Ni3CuAl4 in R-3m, -1% biaxial strain in the (0001) plane
functional: r²SCAN
calculated VBM–CBM gap: 0.00 eV

NaHZnP2O7 in P-1
functional: SevenNet-l3i5 (machine-learned potential)
volume: 11.3 A^3/atom
observed: volume = 10.75 Å³/atom (diffraction)

MgZnSn2O6 in R3, P = 2 GPa
functional: GGA-PBEsol
lowest optical phonon frequency at Γ (imaginary shown as negative): 131.0 1/cm
one-third of the trace of the high-frequency dielectric tensor: 4.278
orientationally averaged refractive index in the long-wavelength limit: 2.068
birefringence (ne − no): -0.079

Mg5S2Se2Te in Imm2
functional: SevenNet-l3i5 (machine-learned potential)
K0: 45 GPa

K4SnP2 in R-3m
functional: revTPSS
formation enthalpy: -0.18 eV atom⁻¹

TaRuS4 in P21/c, P = 10 GPa
functional: GGA-PBE
density of states within about 0.4 eV of the Fermi energy: 0.455 states/eV per atom

vacancy-ordered double perovskite Cs2PbCl6
functional: GGA-PBE
volume: 35.3 A^3/atom
observed: volume = 31.38 Å³/atom (diffraction)

IrNiGe2 in Pmn21, (001) biaxial strain, ε = -1%
functional: GGA-PBEsol
density of states within about 0.2 eV of the Fermi energy: 0.182 states/eV per atom
E_strain: 2.635 meV atom⁻¹
half-trace of the in-plane stress tensor (compression negative): -2.853 GPa

Li8SnO6 in R-3
functional: PBE+U
volume: 9.3 A^3/atom
observed: volume = 8.77 Å³/atom (diffraction)

Al3PAsSb in Cm
functional: GGA-PBE
modulus of rigidity (Hill average): 37.54 GPa
E_VRH: 94.33 GPa
isotropic Poisson ratio (VRH): 0.256
empirically estimated Vickers hardness: 5.669 GPa
aggregate compressional wave velocity VP: 5.742 km s⁻¹

GeBiSbSe4 in I-4m2
functional: GGA-PBE
formation enthalpy: -0.19 eV atom⁻¹

AlTaO4 in P-4m2, P = 4 GPa
functional: r²SCANh
calculated Eg^dir: 4.292 eV